Calculated properties

r2SCAN-L gives orthorhombic Nb1 Si2 Ti3 (space group Fmm2) an electronic density of states near the Fermi level (within about 0.2 eV) of 0.564 states/eV per atom.

As measured, unstrained C4H5IN2O (P-1) has a volume of 12.42 Å³/atom (296 K, diffraction). r2SCAN+D3(BJ)-ATM gives triclinic C$_4$H$_5$IN$_2$O (space group P-1) (-3% isotropic strain within the (010) plane) a volume per atom of 11.5 A^3/atom.

DFT (PBEsol) gives HgMn3Se3Te (space group P3m1) (remark: not the ground state) a magnetic moment per atom of 1.86 Bohr magnetons per atom.

rev-vdW-DF2 predicts that TaPtS2Te2 (space group P2/m) has an electronic density of states near the Fermi level (within about 0.2 eV) of 0.531 states/eV per atom.

AM05 predicts that cubic Sn1 Sr1 Zn4 (space group F-43m) has an electronic density of states near the Fermi level (within about 0.2 eV) of 0.441 states/eV per atom.

HSEsol predicts that orthorhombic ordered WS$_{0.5}$Se$_{1.5}$ (space group Pmm2) has a calculated minimum direct band gap of 1.468 eV.

vdW-DF2 gives monoclinic Ag1 Bi1 Se4 Si1 (space group C2) (C2 ordering) a m$_e$* of 1.61 m0.

r2SCAN meta-GGA gives cubic Dy1 Hg1 Pb1 (space group F-43m) a volume per atom of 29.5 A^3/atom.

SCAN+rVV10 predicts that orthorhombic Cu1 Nb1 Pt1 W1 (space group Pmm2) (P = 16 GPa) has an electronic density of states near the Fermi level (within about 0.2 eV) of 0.599 states/eV per atom and an average Fermi velocity of 4.270 10⁵ m/s.

r2SCAN meta-GGA gives Sb4SeS (space group P-3m1) an electronic density of states near the Fermi level (within about 0.4 eV) of 0.467 states/eV per atom.

r2SCAN meta-GGA gives tetragonal Ag2 Ba1 Ge2 (space group I4/mmm) ([100] axis strained uniaxially by +1.6%) an electronic density of states near the Fermi level (within about 0.2 eV) of 0.360 states/eV per atom, an energy relative to the unstrained structure of 1.387 meV atom⁻¹ and a uniaxial normal stress (compression negative) of 1.341 GPa.

DFT (PBEsol) gives NaCaLuH6 (space group P-6) (remark: without LO-TO splitting) a highest-frequency Γ mode without LO–TO splitting of 1218 cm⁻¹.

optPBE-vdW predicts that monoclinic O1 Pr1 Se2 V1 (space group C2/m) (-1.5% isotropic strain within the (001) plane) has an electronic density of states near the Fermi level (within about 0.2 eV) of 1.422 states/eV per atom, a degree of spin polarisation around E$_F$ of 97.36 % and a max. atomic spin moment m$_s$ of 1.924 Bohr magnetons.

r2SCAN0 predicts that trigonal Na2 Se2 Sr1 (space group P-3m1) has a calculated minimum direct band gap of 4.339 eV.

SOGGA gives rhombohedral Cd3 S3 Se2 Sn2 (space group R3m) a calculated minimum direct band gap of 0.711 eV.

DD-RSH-CAM predicts that SnSSe (space group P63mc) has a calculated minimum direct band gap of 1.902 eV.

PET-OMat-S (machine-learned potential) predicts that tetragonal Fe1 Ni6 Pd1 (space group P4/mmm) has an incompressibility of 184 GPa.

r2SCAN meta-GGA gives trigonal C3 Ge2 S3 Si1 Zn3 (space group P31m) (P31m atomic arrangement with 33% mixed pairs) a formation energy from the elements of -0.13 eV per atom.

DFT (PBEsol) gives monoclinic Ag2 F4 O2 Ru1 (space group C2/m) (-3% isotropic strain within the (010) plane) (remark: doubtful: it relaxed to a cell whose proportions differ from the given one's by over 8%) a calculated band-gap energy of 0.64 eV.

HSE06 hybrid DFT gives trigonal Co2 La6 Pt1 (space group P-31m) a formation energy from the elements of -0.21 eV per atom.

Experiment gives K1 O3 Ta1 (Pm-3m) at ambient pressure a smallest direct gap of 4.15 eV (295 K, spectroscopic ellipsometry). PBEsol0 predicts that orthorhombic K1 O3 Ta1 (space group Pnma) (P = 3 GPa) has a calculated minimum direct band gap of 4.105 eV.

DD-RSH-CAM gives triclinic C$_{14}$N$_2$H$_6$TeSe (space group P1) a calculated minimum direct band gap of 2.716 eV.

Experiment gives Fe3Ge (Fm-3m) a saturation moment per atom of 1.323 μB (saturation magnetisation). SCAN+rVV10 predicts that D03 Fe$_3$Ge has a magnetic moment per atom of 1.71 Bohr magnetons per atom.

SevenNet-l3i5 (machine-learned potential) gives hexagonal Ga2 N6 Na3 Sc3 (space group P-6) a volume per atom of 13.8 A^3/atom.

DFT (PBEsol) gives monoclinic Al2 Bi1 In8 P8 Sb1 (space group Pm) a volume per atom of 26.3 A^3/atom.

r2SCAN meta-GGA gives hexagonal Co1 Cu7 (space group P-6m2) a volume per atom of 12.5 A^3/atom.

HSE06 hybrid DFT predicts that orthorhombic ordered AlSb$_{0.875}$As$_{0.125}$ (space group Fmm2) has a calculated minimum direct band gap of 1.710 eV and a hole eff. mass (directional harmonic avg.) of 0.202 m0.

DFT (PBEsol) predicts that orthorhombic Co5 Mn3 (space group Pmm2) (+3% isotropic strain within the (001) plane) has an electronic density of states near the Fermi level (within about 0.2 eV) of 1.324 states/eV per atom, a degree of spin polarisation around E$_F$ of 8.21 %, a max. atomic spin moment m$_s$ of 1.240 Bohr magnetons and an average in-plane normal stress (+ tensile, − compressive) of 14.96 GPa.

r2SCAN meta-GGA gives rhombohedral Ba2 Bi1 O6 Ta1 (space group R-3) an E$_{onset}$ (α = 10 μm⁻¹) of 3.582 eV, a reflectance at 589 nm of 16.68 %, a RI at 589 nm of 2.380, a k (589 nm) of 0.000, a RI at 193 nm of 1.886 and a k (193 nm) of 1.519.

SCAN+rVV10 predicts that RbLiPtF6 (space group P-31c) (remark: doubtful: it includes the strain energy of another functional's geometry) has an energy relative to the P312 ordering of 0.051 meV atom⁻¹.

HSE06+D3(BJ) predicts that monoclinic CH$_3$I (space group P2$_1$/c) (remark: doubtful: it includes the strain energy of another functional's geometry) has a formation energy from the elements of -0.21 eV per atom.

r2SCAN meta-GGA gives orthorhombic Co3 Mo1 Ru4 (space group Cmm2) (P = 1.5 GPa) an electronic density of states near the Fermi level (within about 0.2 eV) of 0.977 states/eV per atom, a degree of spin polarisation around E$_F$ of -6.07 % and a max. atomic spin moment m$_s$ of 1.438 Bohr magnetons.